According to PET-OMAD-S (machine-learned potential), MnP-type NiSi (+2% isotropic strain within the (100) plane) (remark: without LO-TO splitting) has a top zone-centre optical mode of 395 cm-1. As measured, NiSi (Pnma) has a highest zone-centre phonon of 398 cm⁻¹ (film, Raman scattering at room temperature). At the r²SCAN level, Na3WO3F3 [R3] (-1.2% [0001] uniaxial strain) (remark: without LO-TO splitting) shows a top zone-centre optical mode of 935 cm-1. At the B3LYP+SOC level, CsRbBr2F2 [I4mm] (remark: without LO-TO splitting) shows a top zone-centre optical mode of 271 cm-1. At the r²SCAN level, wurtzite BeTe (+1.5% isotropic strain within the (11-20) plane) (remark: without LO-TO splitting) shows a top zone-centre optical mode of 483 cm-1. Experiment gives BeTe (F-43m) a highest zone-centre phonon of 461 cm⁻¹ (film, Raman scattering). According to optPBE-vdW, Hg3In3As2PSe3 [Cm] (+4.5% biaxial strain in the (010) plane) (remark: without LO-TO splitting) has a top zone-centre optical mode of 276 cm-1. At the SevenNet-0 (machine-learned potential) level, In2PdClBr3 [Amm2] (remark: without LO-TO splitting) shows a top zone-centre optical mode of 268 cm-1. According to EAM (force field), Au3AgCu2 [P4/mmm] (remark: without LO-TO splitting) has a top zone-centre optical mode of 193 cm-1. According to HSE, L21 MnPd2In (pressurized to 10 GPa) (remark: without LO-TO splitting) has a top zone-centre optical mode of 210 cm-1. According to r²SCAN, CsAuF6 [R-3] (remark: without LO-TO splitting) has a top zone-centre optical mode of 623 cm-1. When CsAuF6 (R-3) is measured, the highest zone-centre phonon is 640 cm⁻¹ (powder, infrared absorption). According to r²SCAN, LaZrAu2Ge2 [P-3m1] (remark: without LO-TO splitting) has a top zone-centre optical mode of 203 cm-1. According to SevenNet-l3i5 (machine-learned potential), Cs2KZrOH5 [I4mm] (remark: without LO-TO splitting) has a top zone-centre optical mode of 1469 cm-1. At the r²SCAN level, AgAu2TeSe3I [Cm] (+3% uniaxial strain along [001], other dimensions held) (remark: without LO-TO splitting) shows a top zone-centre optical mode of 215 cm-1. At the GGA-PBEsol level, Pt2AuCu [P4/mmm] (remark: without LO-TO splitting) shows a top zone-centre optical mode of 197 cm-1. At the GGA-PBEsol level, In2S3 [C2/m] (+1% isotropic strain within the (001) plane) (remark: without LO-TO splitting) shows a top zone-centre optical mode of 300 cm-1. In the lab, unstrained In2S3 (beta, I41/amd) shows a highest zone-centre phonon of 368 cm⁻¹ (300 K, Raman). At the GGA-PBEsol level, LaLuO3 [P-6m2] (remark: without LO-TO splitting) shows a top zone-centre optical mode of 624 cm-1. According to GGA-PBEsol, Sb3Se2 [R-3m] (remark: without LO-TO splitting) has a top zone-centre optical mode of 172 cm-1.